In the lab, ZnSe0.5Te0.5 (alloy, F-43m) shows a band gap of 2.12 eV.
Task: estimate the HSE06@PBE result for Zn2SeTe (P3m1).
Answer: calculated smallest direct gap 1.364 eV

In the lab, CdTe (P63mc) shows a band gap of 1.47 eV (film, UV-Vis absorption).
Q: What does HSE03 give for hexagonal cadmium telluride(101̄0) (P6₃mc, hexagonal) (d_slab = 7.9 Å)?
A: The calculated band gap is 2.0 eV.

Q: What does PET-OMAD-S (machine-learned potential) give for GeSi₂C₂Sn (I4̄m2, tetragonal)?
A: The lowest optical phonon at the zone centre (negative if imaginary) is 133.1 cm⁻¹.

Q: What does HSE give for monoclinic copper germanium sulfide(010) (d_slab = 16.7 Å)?
A: The electron affinity is 4.4 eV.

Task: estimate the PBE+D3(BJ) result for the (010) surface of AlGaAs2 (Cm) (7.9 Å film).
Answer: ionization energy 5.2 eV

As measured, PbTe (Fm-3m) has an electron affinity of 4.6 eV (photoemission).
Q: What does HSE give for rock salt lead telluride(001) (d_slab = 6.4 Å) (remark: doubtful: the k-points may have missed a band edge, or a crossing of bands)?
A: The electron affinity is 3.0 eV.

Q: What does B3LYP give for Al replacing Cd in VNbZnCdO₇ (P1, triclinic) (1 out of 4)?
A: The calculated gap between filled and empty levels is 2.546 eV, the net spin moment of the cell is 1 μB and the largest spin moment on one atom is 0.701 μB.

Task: estimate the DFT-LDA result for AlB2-type TaB2 (P6/mmm) (under +0.75% of biaxial strain in the (0001) plane).
Answer: density of states within about 0.4 eV of the Fermi level 0.317 states/eV per atom

Task: estimate the GGA-PBE result for the neutral N vacancy in B1 indium nitride (32-site supercell, μ_In at the In-rich limit).
Answer: defect formation energy 1.5 eV

Q: What does r²SCAN give for In₂PAs (P1, triclinic)?
A: The volume is 27 Å³/atom.

Task: estimate the GGA-PBEsol result for GeSc2Se2Te2 (Imm2).
Answer: lattice constant a 5.595 Å, lattice constant b 5.690 Å, lattice constant c 11.12 Å, density 5.399 g/cm³, mean distance to the nearest neighbour 2.694 Å and shortest distance between two atoms 2.606 Å

Q: What does PET-OMAD-S+D3(BJ) (machine-learned potential) give for Hg₂CdZnI₈ (I4̄2m, tetragonal)?
A: The volume is 36 Å³/atom.

Experiment gives bulk TiO2 (anatase, I41/amd) a smallest direct gap of 3.98 eV (experiment quoted from earlier work).
Task: estimate the GGA-PBE result for titanium dioxide(010) (Pnma, orthorhombic) (d_slab = 5.7 Å).
Answer: calculated smallest direct gap 3.441 eV

Task: estimate the r²SCAN result for Co2PdNiGe4 (Pm).
Answer: energy of formation -0.2 eV/atom

Task: estimate the GGA-PBE result for the neutral O vacancy in a sheet of Bi₂OS₂ (20 atoms per supercell).
Answer: electron affinity 4.3 eV

Q: What does GGA-PBE give for Mo₅As₄(110) (I4/m, tetragonal) (d_slab = 20.3 Å)?
A: The density of states within about 0.2 eV of the Fermi level is 0.516 states/eV per atom.

Q: What does GGA-PBE give for VMnO₄ (Cmmm, orthorhombic)?
A: The density of states within about 0.4 eV of the Fermi level is 0.397 states/eV per atom, the spin polarisation near the Fermi level is 2.70 % and the largest spin moment on one atom is 2.644 μB.

Task: estimate the GGA-PBEsol result for InNbScC(101̄0) (P6₃mc, hexagonal) (d_slab = 8.4 Å).
Answer: work function 2.9 eV

Q: What does MACE-MPA-0 (machine-learned potential) give for a neutral Ni-on-Pd antisite in NiPdP (P31m, trigonal) (27-atom supercell, elemental reference states)?
A: The defect formation energy is 0.0 eV.

Q: What does GGA-PBE give for a neutral native As interstitial in In₂SbAs (P4̄m2, tetragonal) (32 atoms per supercell)?
A: The net spin moment of the cell is 1.006 μB and the largest spin moment on one atom is 0.131 μB.

Q: What does PET-MAD-S 1.6 (machine-learned potential) give for C14 Mg₂Sr(101̄0) (d_slab = 16.8 Å)?
A: The surface energy is 0.6 J/m2.

Task: estimate the DFT-LDA result for an isolated sheet of zirconium triselenide (P2₁/m, monoclinic) (1-layer).
Answer: electron affinity 5.0 eV

Task: estimate the PBE+D4 result for Ba₂TeSe (P4/mmm, tetragonal).
Answer: energy of mixing from BaTe and BaSe in the Fm-3m structure 51.28 meV/atom

Q: What does LAK give for Cd₄MgSe₃Te₂(112̄0) (R3m, rhombohedral) (d_slab = 4.4 Å) (remark: doubtful: it includes the strain energy of another functional's geometry)?
A: The surface energy is 0.3 J/m2.